DFT results

At the GFN1-xTB (tight binding) level, InGaN2 (Pmn21) shows a V/N of 14.9 A^3/atom.

At the MACE-MPA-0 (machine-learned potential) level, the barium thorium telluride BaThTe4 (C2/m) shows a V/N of 36.1 A^3/atom.

At the DFT-LDA level, Ni2CuAu5 (P2/m) shows a V/N of 14.4 A^3/atom.

According to DFT (PBEsol), InGaAl2S6 (Cm) has a V/N of 19.9 A^3/atom.

According to PET-OMat-S (machine-learned potential), ordered ZrGe0.5Si1.5 (C2/m) has a V/N of 17.2 A^3/atom.

According to GFN1-xTB (tight binding), ordered Al0.5In0.5P0.5As0.5 (Cm) has a V/N of 23.7 A^3/atom.

At the PBE+D3(BJ) level, β-molybdenum(IV) telluride shows a V/N of 24.3 A^3/atom. Measurements on MoTe2 (P63/mmc) find a volume of 24.96 Å³/atom (diffraction).

At the PET-MAD-S 1.6 (machine-learned potential) level, Li7Sn2 (Cmmm) shows a V/N of 17.7 A^3/atom. Measurements on it find a volume of 17.84 Å³/atom (diffraction).

At the r2SCAN meta-GGA level, face-centered cubic barium metal shows a V/N of 67.1 A^3/atom. In the lab, Ba (Im-3m) shows a volume of 62.50 Å³/atom (5 K, diffraction).

According to DFT (PBE), Ba6Sr6Pb4SO3 (Fmm2) has a V/N of 33.6 A^3/atom.

According to DFT (PBEsol), the magnesium tungsten oxide Mg3WO6 (P21/c) has a V/N of 10.2 A^3/atom.

At the DFT (PBEsol) level, the potassium platinum carbide K2PtC2 (P-3m1) shows a V/N of 23.2 A^3/atom.

According to DFT (PBEsol), the barium cadmium phosphide BaCd2P2 (C2/m) has a V/N of 24.7 A^3/atom.

According to MACE-MPA-0 (machine-learned potential), the platinum palladium silicide PtPdSi2 (Pmc21) has a V/N of 15.0 A^3/atom.

According to rVV10, ordered W0.5Mo0.5O3 (Pm) has a V/N of 12.9 A^3/atom.

At the DFT (PBEsol) level, ordered PdGe0.5Si0.5 (Pmn21) shows a V/N of 15.5 A^3/atom.

According to DFT (PBE), HfGeSi4N8 (I-4) has a V/N of 11.0 A^3/atom.

At the MACE-MPA-0 (machine-learned potential) level, Lu6TaNbO14 (C2/m) shows a V/N of 12.7 A^3/atom.

At the SevenNet-l3i5 (machine-learned potential) level, Cd2SO (P-4m2) shows a V/N of 21.2 A^3/atom.

At the DFT (PBE) level, Cs2MnF6 (Fm-3m) shows a V/N of 21.7 A^3/atom.

At the MACE-MPA-0 (machine-learned potential) level, Ga2AsCl (Pmn21) (remark: doubtful: it relaxed to a cell whose proportions differ from the given one's by over 8%) shows a V/N of 29.0 A^3/atom.

According to DFT (PBE), ordered Ga0.5Al0.5P (R3m) has a V/N of 20.9 A^3/atom.

At the RPBE level, HfWO5 (Pm) shows a V/N of 14.2 A^3/atom.

At the SevenNet-0 (machine-learned potential) level, ordered Zr0.5Ti0.5O2 (Pmma) shows a V/N of 13.3 A^3/atom.

According to PET-OMat-S (machine-learned potential), Ni3PdSiGe3 (Pm) has a V/N of 14.0 A^3/atom.

At the DFT-LDA level, the yttrium cadmium aluminum sulfide Y3CdAlS7 (P63) shows a V/N of 19.8 A^3/atom.

According to MEAM (force field), Mn (Fm-3m) has a V/N of 12.5 A^3/atom. Experiment gives Mn (I-43m) a volume of 12.20 Å³/atom (diffraction).

At the RPBE level, mercuric telluride (F-43m) shows a V/N of 38.1 A^3/atom. When it is measured, the volume is 34.01 Å³/atom (diffraction).

At the PBE+D3 level, ordered BiSbS1.5Se1.5 (P1) shows a V/N of 26.7 A^3/atom.

According to SevenNet-l3i5 (machine-learned potential), elemental silicon (Ia-3) has a V/N of 18.5 A^3/atom. Experimentally, Si (Ia-3) has a volume of 18.26 Å³/atom (diffraction).

At the PET-OMat-S+D3(BJ) (machine-learned potential) level, BiSbTe3 (C2/m) shows a V/N of 33.0 A^3/atom.

According to DFT (PBEsol), Ta2AsP (Imm2) has a V/N of 16.2 A^3/atom.